According to SevenNet-0 (machine-learned potential), BaNiSi2 in R3m has a volume of 21.2 Å^3/atom.

At the DFT-HSE06 level, InCaGe in P6$_3$/mmc shows a volume of 24.4 Å^3/atom.

At the OFR2 level, Au$_2$Ca$_2$AsSb in P3m1 shows a volume of 23.1 Å^3/atom.

At the r2SCAN-L level, CrB-type scandium monosilicide (at 2.5 GPa) shows a volume of 17.5 Å^3/atom.

According to mBEEF, AlYF$_6$ in Fm$\bar{3}$m (-3% biaxial strain in the (001) plane) has a volume of 14.9 Å^3/atom.

According to DFT-r2SCAN, Ag$_2$BaS$_2$ in P$\bar{3}$m1 has a volume of 24.1 Å^3/atom. In the lab, it shows a volume of 23.97 Å³/atom (diffraction).

At the DFT-PBEsol level, Tl$_2$LaKI$_6$ in R3 shows a volume of 46.7 Å^3/atom.

According to DFT-HSE06, ordered GaP$_{0.5}$Sb$_{0.5}$ in Cm has a volume of 24.3 Å^3/atom.

At the DFT-r2SCAN level, CdMgSeTe in R3m shows a volume of 30.8 Å^3/atom.

According to DFT-r2SCAN, B2 InY has a volume of 26.5 Å^3/atom. Experimentally, it has a volume of 27.65 Å³/atom (diffraction).

At the DFT-PBEsol level, Al$_6$N$_5$P in P31m (-2.4% biaxial strain in the (0001) plane) shows a volume of 11.3 Å^3/atom.

At the PET-OMAD-S (machine-learned potential) level, CdInPTe in R3m shows a volume of 29.4 Å^3/atom.

At the r2SCAN+SOC level, ZnPt$_2$YSr in F222 shows a volume of 22.9 Å^3/atom.

According to PET-OMat-S (machine-learned potential), RhNb in P2/m has a volume of 16.0 Å^3/atom. Experimentally, RhNb (P4/mmm) has a volume of 15.38 Å³/atom (diffraction).

According to DFT-PBEsol, AlBaSr$_2$ in P4mm has a volume of 42.2 Å^3/atom.

According to MACE-MPA-0 (machine-learned potential), Ta3Rh5 in Cmmm (+1.6% biaxial strain in the (001) plane) has a volume of 15.7 Å^3/atom.

At the MACE-MPA-0 (machine-learned potential) level, SnBa$_2$S$_4$ in Ama2 shows a volume of 31.5 Å^3/atom. As measured, SnBa2S4 (Pna21) has a volume of 29.54 Å³/atom (diffraction).

At the HSEsol level, NiCrV$_4$ in P4/mmm shows a volume of 11.9 Å^3/atom.

According to BEEF-vdW, ZrFe4Au in F-43m (-1.5% biaxial strain in the (001) plane) has a volume of 14.0 Å^3/atom.

At the rev-vdW-DF2 level, BaLiSb in P$\bar{6}$m2 shows a volume of 32.0 Å^3/atom. Experimentally, BaLiSb (P63/mmc) has a volume of 31.22 Å³/atom (293 K, diffraction).

According to HSEsol, GaHg$_2$CuTe$_3$S in Cm has a volume of 27.8 Å^3/atom.

At the DFT-PBEsol level, Mo$_2$MgSi$_2$ in P4/mbm shows a volume of 14.4 Å^3/atom.

According to r2SCAN+SOC, YZn2 in P-62m has a volume of 19.6 Å^3/atom.

According to MACE-MPA-0 (machine-learned potential), La$_3$Sb$_2$S in P$\bar{3}$m1 has a volume of 31.7 Å^3/atom.